First-principles data

According to DFT (r2SCAN), V$_2$P (Pnma) has a ΔV$_{ZP}$/V$_{static}$ of 0.53 % of volume, a volume V at T = 300 K of 12.66 Å³ per atom, a crystal density (300 K) of 5.81 g/cc, a bulk modulus K$_0$ in the static approximation of 217 GPa, a bulk modulus at 0 K of 213 GPa and a bulk modulus at 300 K of 210 GPa.

According to DFT (r2SCAN), Heusler Co2FeGe (Fm-3m) has a ΔV$_{ZP}$/V$_{static}$ of 0.49 % of volume, a volume V at T = 300 K of 11.72 Å³ per atom, a crystal density (300 K) of 8.73 g/cc, a bulk modulus K$_0$ in the static approximation of 209 GPa, a bulk modulus at 0 K of 205 GPa and a bulk modulus at 300 K of 200 GPa.

At the DFT (r2SCAN) level, kotulskite (PdTe) shows a ΔV$_{ZP}$/V$_{static}$ of 0.34 % of volume, a volume V at T = 300 K of 22.04 Å³ per atom, a crystal density (300 K) of 8.82 g/cc, a bulk modulus K$_0$ in the static approximation of 104 GPa, a bulk modulus at 0 K of 103 GPa and a bulk modulus at 300 K of 98 GPa. Experimentally, it has a volume of 21.17 Å³/atom (diffraction) and a density of 9.18 g/cm³ (kotulskite, nickeline type).

At the DFT (r2SCAN) level, Ti$_3$NbN$_4$ (Pm$\bar{3}$m) shows a ΔV$_{ZP}$/V$_{static}$ of 0.71 % of volume, a volume V at T = 300 K of 9.94 Å³ per atom, a crystal density (300 K) of 6.11 g/cc, a bulk modulus K$_0$ in the static approximation of 302 GPa, a bulk modulus at 0 K of 295 GPa and a bulk modulus at 300 K of 291 GPa.

According to DFT (r2SCAN), IrO$_2$ (P4$_2$/mnm) has a ΔV$_{ZP}$/V$_{static}$ of 0.61 % of volume, a volume V at T = 300 K of 10.69 Å³ per atom, a crystal density (300 K) of 11.61 g/cc, a bulk modulus K$_0$ in the static approximation of 291 GPa, a bulk modulus at 0 K of 284 GPa and a bulk modulus at 300 K of 282 GPa. When it is measured, the volume is 10.68 Å³/atom (diffraction) and the density is 11.7 g/cm³ (tetragonal, 298 K).

According to DFT (r2SCAN), B2 FeRh has a ΔV$_{ZP}$/V$_{static}$ of 0.38 % of volume, a volume V at T = 300 K of 13.52 Å³ per atom, a crystal density (300 K) of 9.75 g/cc, a bulk modulus K$_0$ in the static approximation of 215 GPa, a bulk modulus at 0 K of 212 GPa and a bulk modulus at 300 K of 207 GPa. In the lab, it shows a volume of 13.41 Å³/atom (diffraction).

At the DFT (r2SCAN) level, hcp Hf (P6$_3$/mmc) shows a ΔV$_{ZP}$/V$_{static}$ of 0.16 % of volume, a volume V at T = 300 K of 22.49 Å³ per atom, a crystal density (300 K) of 13.18 g/cc, a bulk modulus K$_0$ in the static approximation of 110 GPa, a bulk modulus at 0 K of 110 GPa and a bulk modulus at 300 K of 109 GPa. In the lab, Hf (P63/mmc) shows a volume of 22.35 Å³/atom (diffraction), a density of 13.31 g/cm³ (α, hexagonal, 293 K) and a bulk modulus of 111 GPa (298 K, compressibility).

According to DFT (r2SCAN), CoRu (Pmma) has a ΔV$_{ZP}$/V$_{static}$ of 0.46 % of volume, a volume V at T = 300 K of 12.26 Å³ per atom, a crystal density (300 K) of 10.84 g/cc, a bulk modulus K$_0$ in the static approximation of 246 GPa, a bulk modulus at 0 K of 242 GPa and a bulk modulus at 300 K of 235 GPa.

At the DFT (r2SCAN) level, MnP-type PtGe (Pnma) shows a ΔV$_{ZP}$/V$_{static}$ of 0.34 % of volume, a volume V at T = 300 K of 16.61 Å³ per atom, a crystal density (300 K) of 13.38 g/cc, a bulk modulus K$_0$ in the static approximation of 159 GPa, a bulk modulus at 0 K of 156 GPa and a bulk modulus at 300 K of 150 GPa. Experimentally, it has a volume of 16.08 Å³/atom (diffraction).

At the DFT (r2SCAN) level, LaNiSn$_2$ (Cmcm) shows a ΔV$_{ZP}$/V$_{static}$ of 0.35 % of volume, a volume V at T = 300 K of 23.83 Å³ per atom, a crystal density (300 K) of 7.58 g/cc, a bulk modulus K$_0$ in the static approximation of 82 GPa, a bulk modulus at 0 K of 80 GPa and a bulk modulus at 300 K of 78 GPa.

According to DFT (r2SCAN), CrB-type VB has a ΔV$_{ZP}$/V$_{static}$ of 0.77 % of volume, a volume V at T = 300 K of 9.06 Å³ per atom, a crystal density (300 K) of 5.66 g/cc, a bulk modulus K$_0$ in the static approximation of 286 GPa, a bulk modulus at 0 K of 278 GPa and a bulk modulus at 300 K of 276 GPa. As measured, it has a volume of 9.16 Å³/atom (295 K, diffraction) and a density of 5.44 g/cm³ (CrB type, pycnometry).

At the DFT (r2SCAN) level, Ti$_6$C$_2$N (P4$_2$/mnm) shows a ΔV$_{ZP}$/V$_{static}$ of 0.61 % of volume, a volume V at T = 300 K of 12.94 Å³ per atom, a crystal density (300 K) of 4.64 g/cc, a bulk modulus K$_0$ in the static approximation of 201 GPa, a bulk modulus at 0 K of 196 GPa and a bulk modulus at 300 K of 195 GPa.

At the DFT (r2SCAN) level, Mo$_2$CoB$_2$ (Immm) shows a ΔV$_{ZP}$/V$_{static}$ of 0.55 % of volume, a volume V at T = 300 K of 10.22 Å³ per atom, a crystal density (300 K) of 8.86 g/cc, a bulk modulus K$_0$ in the static approximation of 325 GPa, a bulk modulus at 0 K of 319 GPa and a bulk modulus at 300 K of 315 GPa.

According to DFT (r2SCAN), TaZn2 (P63/mmc) has a ΔV$_{ZP}$/V$_{static}$ of 0.38 % of volume, a volume V at T = 300 K of 14.70 Å³ per atom, a crystal density (300 K) of 11.74 g/cc, a bulk modulus K$_0$ in the static approximation of 167 GPa, a bulk modulus at 0 K of 165 GPa and a bulk modulus at 300 K of 161 GPa.

According to DFT (r2SCAN), CoNi$_4$ (R$\bar{3}$m) has a ΔV$_{ZP}$/V$_{static}$ of 0.56 % of volume, a volume V at T = 300 K of 10.68 Å³ per atom, a crystal density (300 K) of 9.13 g/cc, a bulk modulus K$_0$ in the static approximation of 219 GPa, a bulk modulus at 0 K of 214 GPa and a bulk modulus at 300 K of 208 GPa.

According to DFT (r2SCAN), fluorite-type CoSi$_2$ has a ΔV$_{ZP}$/V$_{static}$ of 0.64 % of volume, a volume V at T = 300 K of 12.64 Å³ per atom, a crystal density (300 K) of 5.04 g/cc, a bulk modulus K$_0$ in the static approximation of 197 GPa, a bulk modulus at 0 K of 192 GPa and a bulk modulus at 300 K of 189 GPa. Measurements on CoSi2 (Fm-3m) find a volume of 12.87 Å³/atom (diffraction) and a density of 4.95 g/cm³ (cubic). Measurements on CoSi2 (Fm-3m) find a bulk modulus of 158 GPa (298 K, 660 A film on Si(100), from fitted C11 and C12, Brillouin scattering).